DFT results

1T-zirconium(IV) sulfide, in the ZrSe₂ lattice | HSE06 hybrid DFT | theoretical E_g: 1.92 eV [observed: unstrained ZrS2 (1T octahedral layered, P-3m1): band gap = 1.68 eV]
scheelite-type sodium perrhenate | HSE06@PBE | theoretical E_g: 5.16 eV
trigonal GST-147, under +6.75% shear between [112̄0] and [0001] | HSE06@PBE (remark: doubtful: the step to a band edge, which was taken from another method's bands, may not hold here) | theoretical E_g: 0.20 eV [observed: GeSb4Te7 (amorphous): optical gap = 0.5 eV (film, optical transmission)]
ScYO₃ (space group R3c), -2.25% [0001] uniaxial strain | PBE0 | theoretical E_g: 6.74 eV [observed: ScYO3 (amorphous): band gap = 6.0 eV (film)]
TaAl (space group P4/mmm), -1% uniaxial strain along [001] | revPBE | theoretical E_g: 0.00 eV [observed: unstrained TaAl (phase not stated): band gap = 0 eV (metallic, no gap)]
SnSi₅ (space group P3m1), at 3 gigapascals | RPBE (remark: doubtful: so small a gap may close between the k-points) | theoretical E_g: 0.07 eV
MgCdSe2 (space group P3m1) | HSE06@PBE | theoretical E_g: 2.11 eV
InGaO₃ (space group I4/mcm) | r2SCAN meta-GGA | theoretical E_g: 0.99 eV [observed: InGaO3 (β-Ga2O3 type, C2/m): band gap = 3.3 eV (approximate)]
chalcopyrite copper gallium selenide, +1.6% biaxial strain parallel to (001) | PBEsol0 | theoretical E_g: 1.82 eV [observed: unstrained CuGaSe2 (chalcopyrite, I-42d): band gap = 1.65 eV (298 K)]
IGZO (space group R3m), +1% biaxial strain parallel to (0001) | MS2 | theoretical E_g: 1.27 eV [observed: unstrained InGaZnO4 (R-3m): band gap = 3.5 eV (single crystal)]
Sb₄S₃Te₃ (space group P2/m) | HSE06 hybrid DFT (remark: doubtful: the k-points may have missed a band edge, or a crossing of bands) | theoretical E_g: 0.22 eV
LaBiAl2O6 (space group R32), on the lattice of LaBiFe2O6 | DFT (PBEsol) | theoretical E_g: 2.50 eV